Formula	Space group	System	Functional	Remark	Mean electron effective mass [electron masses]	experimental value
CaSnO3	R-3	at 12 GPa	PBE+D3(BJ)	-	0.39	-
CsPbBr₃	Pm-3m	at the lattice parameters of CsPbI₃	DFT (LDA)	-	0.24	-
orthorhombic ZnSiN2	Pna21	-1.5% uniaxial strain along [010]	DFT (PBE)	-	0.33	-
GaB₃N₂P₂	P3m1	-	GLLB-SC	-	0.05	-
ordered Cd₀.₇₅Zn₀.₂₅Se₀.₂₅Te₀.₇₅	R3m	-	SCAN	-	0.08	-
Tl₂Li₂SnS₄	Ibam	-	DFT (PBEsol)	-	0.47	-
TiSiO₄	F-43m	-	DFT (PBEsol)	-	3.57	-
Ga5P2As3	Cm	+3% uniaxial strain along [100]	DFT (PBEsol)	-	0.05	-
wurtzite ZnSe	P63mc	+0.75% biaxial strain in the (0001) plane	DFT (PBEsol)	-	0.09	unstrained ZnSe (F-43m): electron mass 0.13 m_e
Ba₂SrTi₃O₉	Cmmm	-1.6% [100] uniaxial strain	DFT (r2SCAN)	doubtful: the result may have an error that comes from the set-up or the analysis	0.63	-
ScInAl₂O₆	R3	-	DFT (PBE)	-	0.42	-
AuInCl₄	C2/m	under 2 GPa	LDA (VWN)	-	0.35	-
ordered BaZr₀.₅Ti₀.₅O₃	P4/mmm	-1% (110) biaxial strain	DFT (r2SCAN)	-	0.66	-
Na₂ZnTe₂	P2₁/c	-	DFT (LDA)	-	0.16	-
ordered ScIn₀.₅Ga₀.₅O₃	R32	R32 configuration, 100% heteroatomic pairs	DFT (PBE)	-	0.38	-
Na₂TeO₃	Pma2	-0.75% [100] uniaxial strain	DFT (PBEsol)	-	0.95	-
polar orthorhombic ZrO₂	-	-	r²SCAN+rVV10	doubtful	1.84	-
Ta₃VO₁₀	Pm	-	PBE+U	doubtful	1.56	-
MgMnTe₂	Pmn2₁	-	DFT (PBE)	not the ground state; doubtful	3.53	-
Ga₃P₂As	P3m1	(0001) biaxial strain, ε∥ = +1.6%, ε⊥ = 0	DFT (PBEsol)	-	0.07	-
cubic perovskite CsPbI₃	-	-	DFT (PBE)	-	0.18	-
orthorhombic SiSe₂	-	-1.5% (100) biaxial strain	GLLB-SC	-	0.68	-
ScNbO₄	P-4m2	under 6 GPa	DFT (LDA)	doubtful	0.56	-
ordered W₀.₅Mo₀.₅Se₂	C2/m	-1.5% [010] uniaxial strain	optB88-vdW	doubtful	0.50	-